Compound & Space group & Case & Functional & Remark & Result & observed \\
\hline
Au & Im-3m & - & LDA & - & V/N 16.6 Å^3/atom & Au (Fm-3m): volume 16.88 Å³/atom (293 K, diffraction) \\
CaZnO$_{2}$ & P$\bar{4}$m2, No. 115 & - & PBE & without LO-TO splitting & highest-frequency Γ mode without LO–TO splitting 515 1/cm & - \\
MgGeN$_{2}$ & P3m1, No. 156 & +4.5% shear strain between [1-100] and [0001] & PBE & - & lowest optical-branch frequency at the BZ center (negative for an imaginary mode) 155.7 1/cm & - \\
ordered Sc$_{0.5}$Ga$_{0.5}$N & R$\bar{3}$m, No. 166 & +1.5% uniaxial strain along [0001], other dimensions held & PBEsol & - & harmonic mean of the directional hole effective masses 0.578 mₑ & - \\